DFT results

We ran HSE06 on the (11-20) face of rhombohedral RhRaF6 [R-3m, #166] (slab thickness = 11.4 Å) and found that its CBM depth below vacuum is 6.99 eV.

When monoclinic CrAgBaTe3 [P21/m, #11] is calculated with WC, the magnetic moment is 0.50 Bohr magnetons per atom.

We ran HSEsol+SOC on the (110) surface of HgS [P42/mnm] (12.7 Å film) and found that its CBM depth below vacuum is 5.05 eV.

We ran PBEsol+DMFT on a platinum dopant on a cobalt site in trigonal Al11Co [P-3m1, #164] (1 in every 4 substituted) and found that its largest long-lived d-shell local moment in the paramagnetic state is 0.440 Bohr magnetons and its largest instantaneous d-electron local moment is 1.398 Bohr magnetons.

We ran PBEsol on monoclinic VB3 [C2/m, #12] and found that its formation energy is -0.57 eV per atom.

We ran PET-OMat-S (machine-learned potential) on a neutral Ni vacancy (next to 4 Fe, 4 Ni and 4 Pt) in Fe2Pt3Ni3 [I4122] (32-atom cell, from the pure elements) and found that its ΔE_f is 1.70 eV.

When a zirconium dopant on a palladium site in kotulskite (PdTe) [P63/mmc, #194] (1 in every 16 substituted) is calculated with HSE06, the DOS within ~0.4 eV of E_F is 0.452 states/eV per atom.

When the (110) face of tetragonal RhCrTi2 [P4/mmm, #123] (slab thickness = 6.4 Å) is calculated with PBEsol, the E_surf is 2.60 J/m^2.

When the (100) face of orthorhombic W3In2O12 (slab thickness = 13.5 Å) is calculated with optB86b-vdW, the VBM depth below vacuum is 8.28 eV.

We ran PBEsol on tetragonal AuPd2Fe [P4/mmm, #123] and found that its a is 2.766 Å and its c is 7.583 Å.

When a (001) film of HfIn2 (about 13 Å thick) is calculated with PBEsol, the a is 4.356 Å, the b-axis lattice constant is 4.356 Å, the mean nearest-neighbour (NN) spacing is 3.009 Å and the thickness t measured between outermost atomic centres is 11.80 Å.

When TiTaO4 [P2/c] is calculated with OFR2, the DOS within ~0.4 eV of E_F is 0.321 states/eV per atom, the spin polarisation in the vicinity of the Fermi level is 84.06 % and the maximum spin magnetic moment on a single atom is 0.792 Bohr magnetons.

When the (11-20) face of hexagonal ZnIr3 [P-6m2, #187] (slab thickness = 6.8 Å) is calculated with PBEsol, the work function Φ is 4.74 eV.

When a tantalum dopant on a titanium site in cubic TiS2 [Fd-3m, #227] (1 in every 16 substituted) is calculated with r2SCAN, the a is 9.823 Å, the average nearest-neighbor distance at the 6-coordinate dopant site is 2.443 Å and the change in cell volume per atom is 0.245 %.

Experiment gives CaF2 (Fm-3m) a volume of 13.59 Å³/atom (diffraction). When CaF2 [Fm-3m] is calculated with HSE06, the V/N is 13.6 Å3/atom.

When a chlorine dopant on an oxygen site in rhombohedral IrCaSr3O6 [R-3c, #167] (1 in every 24 substituted) is calculated with mBEEF, the total magnetic moment per cell is 3 Bohr magnetons and the maximum spin magnetic moment on a single atom is 0.628 Bohr magnetons.